| Formula | Space group | Functional | Volume [Å³/atom] | experiment |
|---|---|---|---|---|
| Ga₈P₅N₃ | #119 | PET-MAD-S 1.6+D3(BJ) (machine-learned potential) | 16.4 | - |
| cubic aluminium nitride | #216 | PBEsol | 10.5 | AlN (P63mc): volume = 10.43 Å³/atom (diffraction) |